| Compound | Symmetry | System | Method | Remark | Highest phonon wavenumber at q = 0 (without LO–TO splitting) [cm-1] | observed |
|---|---|---|---|---|---|---|
| Hf2VS2Se4 | #164 | - | rVV10 | without LO-TO splitting | 315 | - |
| Cd3ZnS2Te2 | Pmm2 | - | Stillinger-Weber (force field) | without LO-TO splitting | 409 | - |
| Co2Al | P63/mmc | - | EAM (force field) | without LO-TO splitting | 345 | - |
| Rb4AgH5 | #166 | - | SevenNet-0 (machine-learned potential) | without LO-TO splitting | 704 | - |
| Y2Mn3CoSi4 | P-4m2 | - | PBEsol | without LO-TO splitting | 426 | - |
| MgTa5O12 | #5 | - | MACE-MPA-0 (machine-learned potential) | doubtful: it relaxed to a cell whose proportions differ from the given one's by over 8%; without LO-TO splitting | 774 | - |
| In5Ga3As8 | C2/m | - | SevenNet-0 (machine-learned potential) | without LO-TO splitting | 145 | - |
| TaCoNi2 | #139 | - | SevenNet-l3i5 (machine-learned potential) | without LO-TO splitting | 253 | - |
| antiperovskite Lu3AlC | - | - | PBEsol | without LO-TO splitting | 377 | - |
| CO2 | P42/mnm | at 2 GPa | vdW-DF3-opt1 | without LO-TO splitting | 2328 | CO2 (alpha-CO2 (cubic), Pa-3): highest zone-centre phonon = 2344 cm⁻¹ (film, 65 K, infrared transmission spectroscopy) |
| Mo2RhNi | #59 | - | PBEsol | without LO-TO splitting | 257 | - |
| antiperovskite La3InN | - | - | r²SCAN | without LO-TO splitting | 294 | - |
| Zr2Sn2S7Se | #156 | - | PET-OMAD-S+D3(BJ) (machine-learned potential) | without LO-TO splitting | 351 | - |
| Au8AgSi2 | #12 | - | PET-OMAD-S (machine-learned potential) | without LO-TO splitting | 329 | - |
| S | I4/mmm | - | LDA | without LO-TO splitting | 732 | S (Fddd): highest zone-centre phonon = 476.8 cm⁻¹ (vibrational spectroscopy below 20 K) |
| V5W2 | #166 | - | PET-MAD-S 1.6 (machine-learned potential) | without LO-TO splitting | 251 | - |
| Mg2ZrCu4Ge | #123 | - | PBEsol | without LO-TO splitting | 315 | - |
| Fe2PtB2 | #127 | - | r²SCAN | doubtful; without LO-TO splitting | 688 | - |
| Sb2InSe4Cl | #12 | - | PBEsol | without LO-TO splitting | 196 | - |
| Cu3GaS6 | #65 | - | MACE-MPA-0 (machine-learned potential) | without LO-TO splitting | 412 | - |
| Al3Te2Se2 | #12 | - | PET-OMat-S (machine-learned potential) | without LO-TO splitting | 321 | - |
| CsNbCl3 | #194 | - | PET-OMat-S (machine-learned potential) | without LO-TO splitting | 277 | - |
| Hf4NiGaN2 | P-6m2 | - | PET-OMat-S (machine-learned potential) | without LO-TO splitting | 494 | - |
| Cd2PbSiSb4 | I-42m | - | PET-OMat-S (machine-learned potential) | without LO-TO splitting | 318 | - |
| VTiTaSi3 | #44 | - | PET-OMat-S (machine-learned potential) | without LO-TO splitting | 393 | - |
| IrPd | #141 | - | HSE06 | without LO-TO splitting | 245 | - |
| Hg2Zn3Se3Te2 | #8 | - | Stillinger-Weber (force field) | without LO-TO splitting | 310 | - |
| In4GaSb4As | #119 | - | r²SCAN | without LO-TO splitting | 206 | - |
| Cu6AlGe | #123 | - | HSE06 | without LO-TO splitting | 272 | - |
| CaPtAl4Ge2 | R-3m | - | PET-OMat-S (machine-learned potential) | without LO-TO splitting | 285 | - |
| H8TiP2F6 | #164 | - | SevenNet-l3i5+D3(BJ) (machine-learned potential) | without LO-TO splitting | 2651 | - |
| Pb3Hg5Te8 | #156 | - | PET-OMAD-S (machine-learned potential) | without LO-TO splitting | 135 | - |